Computed values

formula, symmetry, measured, functional, polycrystalline P-wave velocity [km s⁻¹], polycrystalline transverse sound velocity [km s⁻¹], Debye temperature derived from elastic moduli [K]
cubic CoNi7, Fm-3m, -, PET-OMat-S (machine-learned potential), 5.962, 3.244, 487.8
monoclinic BAl3P3As, Pm, -, LDA, 7.543, 4.337, 545.3
orthorhombic Al3PAsSb, C222, -, PBEsol, 5.747, 3.197, 367.5
cubic TiFeCoGa, F-43m, -, r2SCAN, 6.975, 4.096, 591.5
cubic Pt6AuBi, Fm-3m, -, PET-OMat-S (machine-learned potential), 3.342, 1.121, 147.8
Cr3Si-type Nb3Sb, -, Debye temperature = 345 K (by calorimetry), PET-OMAD-S (machine-learned potential), 5.467, 2.995, 379.5
cubic YNbO4, F-43m, -, SevenNet-0+D3(BJ) (machine-learned potential), 5.497, 1.720, 181.6
monoclinic ordered In0.8Al0.2Sb0.6P0.4, Cm, -, PET-OMAD-S (machine-learned potential), 3.978, 2.125, 229.0
B20 CrSi, -, -, PET-OMAD-S (machine-learned potential), 7.832, 4.321, 630.7
monoclinic ordered GaP0.4As0.6, C2, -, PBEsol, 5.314, 3.103, 368.0
BeAg2I3Br, Cm, -, GFN1-xTB (tight binding), 2.406, 1.174, 120.9
NiRhCu8, P2/m, -, PBEsol, 5.349, 2.660, 393.9
cubic NaSrSb, F-43m, -, PET-MAD-S 1.6 (machine-learned potential), 3.614, 2.043, 203.4
tetragonal TaNbWZn, I4/mmm, -, N12, 4.678, 2.323, 306.4
cubic Zr3AlC, Pm-3m, -, PET-OMat-S (machine-learned potential), 6.434, 3.668, 458.9
tetragonal MoInO4, I4_1md, -, PBEsol, 6.682, 3.180, 465.6